{"compound": "In3GaN2SbP", "space_group": "Cm", "method": "LDA", "electronic DOS in a window of about ±0.2 eV centered on the Fermi energy [states/eV per atom]": 0.123}
{"compound": "LuCoPO", "space_group": "P4/nmm", "system": "+1.5% biaxial strain in (001), no Poisson relaxation", "method": "HSE06", "electronic DOS in a window of about ±0.2 eV centered on the Fermi energy [states/eV per atom]": 0.139, "spin polarisation of the electronic states near the Fermi level [%]": 32.23, "maximum local spin moment [μ_B]": 0.764, "E_strain [meV per atom]": 6.314, "mean biaxial stress (tension positive) [GPa]": 4.752}
{"compound": "Ti3Ru2Cu", "space_group": "P4/mmm", "method": "TPSS", "electronic DOS in a window of about ±0.2 eV centered on the Fermi energy [states/eV per atom]": 0.723}
{"compound": "BaNi2P4", "space_group": "I4/mmm", "method": "LDA", "electronic DOS in a window of about ±0.2 eV centered on the Fermi energy [states/eV per atom]": 0.409}
{"compound": "NiPt", "space_group": "R-3m", "system": "+1.5% (10-10) biaxial strain", "method": "PBEsol", "electronic DOS in a window of about ±0.2 eV centered on the Fermi energy [states/eV per atom]": 1.500, "average Fermi velocity [10⁵ m/s]": 3.305, "spin polarisation of the electronic states near the Fermi level [%]": -65.98, "maximum local spin moment [μ_B]": 0.779, "E_strain [meV per atom]": 7.428, "mean biaxial stress (tension positive) [GPa]": 5.906, "experimental value": "unstrained Ni0.5Pt0.5 (alloy, Fm-3m): ordered moment = 0.28 μB (for Ni, magnetic diffuse neutron scattering)"}
{"compound": "Ti2ZnGa", "space_group": "P4/mmm", "method": "r2SCAN", "electronic DOS in a window of about ±0.2 eV centered on the Fermi energy [states/eV per atom]": 0.828, "average Fermi velocity [10⁵ m/s]": 3.212, "directionally averaged bare plasma frequency [eV]": 4.285, "free-carrier plasma energy in the ab plane [eV]": 4.637, "c-axis unscreened plasma energy [eV]": 3.475, "(ρλ)_avg over directions [10⁻¹⁶ Ω m²]": 10.35}
{"compound": "rock-salt lanthanum monoselenide", "space_group": "Fm-3m", "method": "AM05", "electronic DOS in a window of about ±0.2 eV centered on the Fermi energy [states/eV per atom]": 0.601, "average Fermi velocity [10⁵ m/s]": 6.904}
{"compound": "Fe3Co4Ge", "space_group": "P4/mmm", "method": "PBEsol", "electronic DOS in a window of about ±0.2 eV centered on the Fermi energy [states/eV per atom]": 0.773, "spin polarisation of the electronic states near the Fermi level [%]": -52.60, "G_VRH [GPa]": 88.19, "VRH-averaged elastic modulus E [GPa]": 232.2, "C11 [GPa]": 363.8, "C12 [GPa]": 81.85}
{"compound": "Ta3In", "space_group": "P4/mmm", "system": "uniaxially strained by +1.6% along [001]", "method": "LDA", "electronic DOS in a window of about ±0.2 eV centered on the Fermi energy [states/eV per atom]": 0.559, "average Fermi velocity [10⁵ m/s]": 3.652, "E_strain [meV per atom]": 1.663, "axial stress under uniaxial loading (tensile positive) [GPa]": 2.074}
{"compound": "Pt5IrGe2Si", "space_group": "Amm2", "method": "LDA", "electronic DOS in a window of about ±0.2 eV centered on the Fermi energy [states/eV per atom]": 0.302}
{"compound": "NbZrCN", "space_group": "Pmm2", "method": "HSE06", "electronic DOS in a window of about ±0.2 eV centered on the Fermi energy [states/eV per atom]": 0.163}
{"compound": "Mg3TiIr4", "space_group": "P4/mmm", "method": "PBEsol+SOC", "electronic DOS in a window of about ±0.2 eV centered on the Fermi energy [states/eV per atom]": 0.459}
{"compound": "B1 scandium monoselenide", "system": "+1.5% (110) biaxial strain", "method": "HSE06", "electronic DOS in a window of about ±0.2 eV centered on the Fermi energy [states/eV per atom]": 0.485, "average Fermi velocity [10⁵ m/s]": 8.186, "E_strain [meV per atom]": 4.430, "mean biaxial stress (tension positive) [GPa]": 2.095}
{"compound": "Au2HgSnS3Te", "space_group": "Cm", "method": "rev-vdW-DF2", "electronic DOS in a window of about ±0.2 eV centered on the Fermi energy [states/eV per atom]": 0.212}
{"compound": "SrGa2 (strontium digallide)", "space_group": "P6/mmm", "method": "r2SCAN", "electronic DOS in a window of about ±0.2 eV centered on the Fermi energy [states/eV per atom]": 0.397, "average Fermi velocity [10⁵ m/s]": 5.675, "directionally averaged bare plasma frequency [eV]": 3.903, "free-carrier plasma energy in the ab plane [eV]": 4.372, "c-axis unscreened plasma energy [eV]": 2.731, "(ρλ)_avg over directions [10⁻¹⁶ Ω m²]": 20.96}
{"compound": "Nb2CSi", "space_group": "Pmm2", "method": "HSE06", "electronic DOS in a window of about ±0.2 eV centered on the Fermi energy [states/eV per atom]": 0.257, "average Fermi velocity [10⁵ m/s]": 3.022, "G_VRH [GPa]": 75.04, "VRH-averaged elastic modulus E [GPa]": 200.2, "Poisson's ratio νH in the Hill approximation": 0.334, "vL (polycrystal) [km s⁻¹]": 6.768}